| Crystal | Space group | Case | Theory | Remark | Result | experimental value |
|---|---|---|---|---|---|---|
| periclase (magnesium oxide) | - | - | SevenNet-l3i5 (machine-learned potential) | - | highest Γ-point phonon frequency of the simulation cell 538.3 1/cm | - |
| Ba2FeNbO6 | P4/mmm | started as P4/mmm | HSE06 | not the ground state | net spin moment 0.50 Bohr magnetons per atom | - |
| Si3GePb2 | F222 | - | MACE-MPA-0 (machine-learned potential) | - | min. optical phonon freq. at Γ (imag. as negative) -65.58 1/cm | - |
| orthorhombic GeO8SiSn2 | No. 35 | (010) plane strained biaxially by +3%, remaining dimensions unchanged | PBEsol | - | calculated bandgap 0.65 eV | - |
| PtSe2 (platinum diselenide) | - | nanosheet | PBE | - | mean nearest-neighbour (NN) spacing 2.529 Å; height difference Δz between the highest and lowest atoms 2.620 Å; a 3.748 Å; mean Se-site bond distance (CN = 3) 2.529 Å | - |
| cinnabar-type mercury selenide | No. 154 | lattice fixed to that of HgS | HSE06 | - | calculated bandgap 1.10 eV | unstrained HgSe (F-43m): band gap 0.0 eV (zero-gap material) |
| monoclinic Li3NaNi4O8 | No. 12 | - | PBE+U | - | formation enthalpy -1.47 eV/atom | - |
| trigonal Cd4Mn2S3Se3 | No. 156 | - | PET-OMat-S (machine-learned potential) | - | formation enthalpy -0.57 eV/atom | - |
| β-quartz silica | - | - | r2SCAN | - | effective mass of electrons 0.52 m_e | SiO2 (amorphous): electron mass 0.5 m_e (film, tunnelling effective mass, thermally grown thin oxide, Fowler-Nordheim tunnelling) |
| orthorhombic IrO4W | No. 47 | -1% uniaxial strain parallel to [100] | MACE-MPA-0 (machine-learned potential) | doubtful: it relaxed to a cell whose proportions differ from the given one's by over 8% | strain energy 1.066 meV/atom; longitudinal stress in uniaxial tension (+) or compression (−) -2.891 GPa | - |
| SnS2 (tin disulfide) | - | nanosheet | LDA | - | ionization potential 6.88 eV | - |
| rutile tin dioxide | No. 136 | -2% uniaxial strain parallel to [001] | rigid-ion Morse (force field) | - | strain energy 5.443 meV/atom; longitudinal stress in uniaxial tension (+) or compression (−) -7.322 GPa | - |
| cubic lead zirconate | No. 221 | - | PBEsol | - | effective mass of electrons 0.27 m_e | - |
| Pb7Bi4Se13 | C2/m | +1% uniaxial strain along [100] | GFN1-xTB (tight binding) | - | mean atomic volume 26.1 Å3/atom | unstrained Pb7Bi4Se13 (C2/m): volume 28.43 Å³/atom (100 K, diffraction) |
| hexagonal Al3N8V3 | No. 174 | - | PBEsol | - | D_calc 3.307 g/cm3; mean nearest-neighbour (NN) spacing 1.776 Å; a 8.024 Å; lattice constant c 3.114 Å; mean Al-site bond distance (CN = 4) 1.874 Å | - |
| monoclinic Bi2Ni3Sn2 | No. 12 | under biaxial strain of +4.5% in the (001) plane | r2SCAN | doubtful: the cell's symmetry or starting geometry may have kept it from a lower structure | mean atomic volume 20.2 Å3/atom | - |
| hexagonal As2Ca4Se | No. 187 | - | rVV10 | doubtful: it includes the strain energy of another functional's geometry | formation enthalpy -1.09 eV/atom | - |
| Si2GeSn | Pmm2 | -1.6% biaxial strain in the (001) plane | PBE | - | d_max from Ge to its first coordination shell 2.616 Å; lattice strain perpendicular to the (001) planes 1.213 % | - |
| trigonal CGaGeV | No. 156 | - | PBEsol | doubtful | a 3.186 Å | - |
| monoclinic AlGa3P4 | No. 8 | (010) plane strained biaxially by +2%, remaining dimensions unchanged | PBEsol | - | harmonic mean of the directional hole effective masses 0.231 m_e; strain energy 9.715 meV/atom; mean in-plane stress (negative in compression) 3.848 GPa | - |
| trigonal C2GeSi | No. 156 | (11-20) plane strained biaxially by +3.6%, remaining dimensions unchanged | GFN1-xTB (tight binding) | - | calculated minimum vertical band gap 2.884 eV | - |
| orthorhombic ZrTiO4 (zirconium titanate) | No. 65 | under biaxial strain of +0.8% in the (100) plane | LDA | - | mean atomic volume 11.4 Å3/atom | - |
| tetragonal AlLu2O6Ti | No. 87 | - | MACE-MPA-0 (machine-learned potential) | - | min. optical phonon freq. at Γ (imag. as negative) -209.4 1/cm | - |
| trigonal CdSSeZn | No. 156 | P = 4 GPa | LDA | - | min. optical phonon freq. at Γ (imag. as negative) 22.91 1/cm | - |